Calculated properties

According to PET-OMat-S (machine-learned potential), SrZnVO$_{4}$ (I4mm) has an average volume per atom of 13.0 Å³/atom.
At the DFT-PBE level, CdHg4Te5 (I-4m2) (-1.5% biaxial strain in the (100) plane) shows an average volume per atom of 36.1 Å³/atom.
At the MACE-MPA-0+D3(BJ) (machine-learned potential) level, Al3B5N8 (Imm2) (at 3 GPa) shows an average volume per atom of 8.8 Å³/atom.
According to DFT-r2SCAN, InGaAsSb (Pmm2) has an average volume per atom of 28.7 Å³/atom.
According to PET-MAD-S 1.6 (machine-learned potential), Lu$_{2}$Ge$_{2}$O$_{5}$ (P$\bar{3}$m1) (pressurized to 1.5 GPa) has an average volume per atom of 13.7 Å³/atom.
According to SevenNet-l3i5 (machine-learned potential), Ru$_{4}$Rh$_{2}$CoNiAl$_{8}$ (Cmmm) has an average volume per atom of 13.3 Å³/atom.
According to DFT-PBEsol, Ba2ZnWO6 (Fm-3m) (-2.4% uniaxial strain along [110]) has an average volume per atom of 13.1 Å³/atom. Experimentally, unstrained Ba2ZnWO6 (Fm-3m) has a volume of 13.37 Å³/atom (diffraction).
According to PBE+D3(BJ), Pt$_{4}$SSe$_{5}$Te$_{2}$ (P3m1) has an average volume per atom of 20.3 Å³/atom.
At the PET-OMAD-S (machine-learned potential) level, LiTaO$_{3}$ (P4/mbm) shows an average volume per atom of 11.3 Å³/atom. As measured, LiTaO3 (R3c) has a volume of 10.57 Å³/atom (293 K, diffraction).
According to DFT-PBEsol, Y$_{4}$Al$_{4}$Ge$_{3}$Si (Amm2) (ε$_{biax}$ = +2% in the (001) plane) has an average volume per atom of 20.2 Å³/atom.
According to PET-OMat-S (machine-learned potential), CdIn$_{2}$Se$_{4}$ (I$\bar{4}$2m) has an average volume per atom of 30.2 Å³/atom.
At the MACE-MPA-0 (machine-learned potential) level, Fe$_{3}$NiN (Pm$\bar{3}$m) (uniaxial strain ε = +0.75% along [110]) shows an average volume per atom of 10.6 Å³/atom.